In₂Ag₇Au₃ (P2/m); r2SCAN-L; D(E) averaged from about 0.4 eV below to about 0.4 eV above E_F 0.310 states/eV per atom
MoNiSrBaO₆ (F-43m); GGA-PBEsol (remark: doubtful: the cell and its end members may not have kept one structure); Ba₂NiMoO₆–Sr₂NiMoO₆ mixing energy (Fm-3m endmembers as reference) 5.504 meV atom⁻¹
4H-NbSe2 (P-6m2); optPBE-vdW; D(E) averaged from about 0.4 eV below to about 0.4 eV above E_F 0.762 states/eV per atom
AlGa₃Mg₂O₈ (C2/m); DD-RSH-CAM; calculated largest gap near E_F 6.819 eV; calculated energy of the lowest unoccupied state relative to the highest occupied state 6.819 eV
FeMn₃B₄ (Pm), point defect Pt_Fe, 1 out of 4; GGA-PBEsol; D(E) averaged from about 0.4 eV below to about 0.4 eV above E_F 0.547 states/eV per atom; spin polarization near E_F -14.30 %; net spin magnetization integrated over the cell 25.64 μB; largest atomic spin magnetic moment 1.771 μB
Mg4SiGeO8 (P3m1); SevenNet-0+D3(BJ) (machine-learned potential); cell volume per atom 10.8 Å³/atom
CuAgCdMg (F222); r²SCAN; cell volume per atom 16.9 Å³/atom
NiSc₃C₄ (Immm); r²SCAN; cell volume per atom 11.1 Å³/atom
MnMgRb₂F₆ (Fm-3m), point defect Ca_Mg, 1 out of 4; HSE; ΔE_sub -0.74 eV
PbO (P2₁2₁2₁); MACE-MPA-0 (machine-learned potential); cell volume per atom 21.0 Å³/atom; vs lab value: PbO (P4/nmm): volume = 19.84 Å³/atom (diffraction)
MnTiLaB₂ (F222); LDA; calculated E_g 0.00 eV
GeSi₃C₃Sn (C2), point defect P_C (site 4 of 4), 1 out of 12; GGA-PBEsol; ΔE_sub -0.78 eV
VNb₂TaN₄ (P-6m2), point defect W_V, 1 out of 4; HSE (remark: doubtful: it includes the strain energy of another functional's geometry); ΔE_sub 1.47 eV
MoY₆O₁₂ (R-3), point defect Ti_Y, 1 out of 12; WC; net spin magnetization integrated over the cell 0.999 μB
Y₈Sb₃PTe₄ (R-3m), point defect V_Y⁰ (next to 3 Sb and 3 Te), 32-atom simulation cell; SOGGA; D(E) averaged from about 0.4 eV below to about 0.4 eV above E_F 0.342 states/eV per atom
PdTl₂Cl₃Br (Amm2), point defect Cd_Tl, 1 out of 8; GGA-PBEsol; ΔE_sub 0.97 eV
Sc2PbZrO6 (R3), Fe substituting for Sc (site 2 of 2), 1 in 8; r²SCAN; net spin magnetization integrated over the cell 5 μB; largest atomic spin magnetic moment 4.040 μB
Mg2SiO4 (P-3m1), Ge substituting for Mg (site 2 of 2), 1 in 12; HSE; calculated largest gap near E_F 4.428 eV; calculated energy of the lowest unoccupied state relative to the highest occupied state 4.428 eV; vs lab value: undoped Mg2SiO4 (forsterite, Pnma): band gap = 7.8 eV
Cu₃NiCo(11-20) (R3m), 7.4 Å thick; MACE-MPA-0 (machine-learned potential); surface energy per unit area 1.90 J/m^2
MgYRh2Sn2 (C2/m); PBEsol+DMFT; calculated E_g 0.00 eV
Ga₂Zn₂SrBa₂(11-20) (R-3m), 4.5 Å thick; r²SCAN; work function 2.54 eV
ReU₃O₁₂ (Im-3m); MACE-MPA-0 (machine-learned potential); formation enthalpy -2.86 eV per atom
YSi (Cmcm); r²SCAN; compression modulus 89 GPa
MnAg₃F₇, (010) thin film, thickness t ≈ 11 Å (ordered-cell indices), Cu substitution at the outermost Ag sites; vdW-DF2; IP 6.48 eV
Ir₂Ti₂La (I4/mmm); GGA-PBEsol; D(E) averaged from about 0.4 eV below to about 0.4 eV above E_F 0.880 states/eV per atom
Sn₆AuNi(11-20) (R-3), 12.7 Å thick; GGA-PBEsol; D(E) averaged from about 0.2 eV below to about 0.2 eV above E_F 0.462 states/eV per atom
VAgK₂S₄ (C2/c), neutral vanadium on the Ag site, 32-atom supercell, elemental reference states; r²SCAN; E_f -1.62 eV
Fe₂Te (P-3m1); r2SCAN+SOC; D(E) averaged from about 0.2 eV below to about 0.2 eV above E_F 0.590 states/eV per atom; largest atomic spin magnetic moment 2.754 μB; maximum absolute local orbital moment 0.063 μB
RbCuO2 (C2/c), (100) surface, 6.4 Å film; r²SCAN; surface energy per unit area 0.29 J/m^2
MgZrNi2 (Fm-3m), (110) surface, 4.4 Å film; LDA; D(E) averaged from about 0.2 eV below to about 0.2 eV above E_F 0.968 states/eV per atom
CuNaF₃(0 0 1) (Pnma), 10.7 Å thick; SevenNet-0+D3(BJ) (machine-learned potential) (remark: doubtful: the cells may differ in a second way, such as a distortion that only some of them made, so their differences needn't come from the stated change); surface energy per unit area 0.51 J/m^2
Cd₂OSe(1 1 0) (I-42d), 5.9 Å thick; HSE; calculated E_g 2.06 eV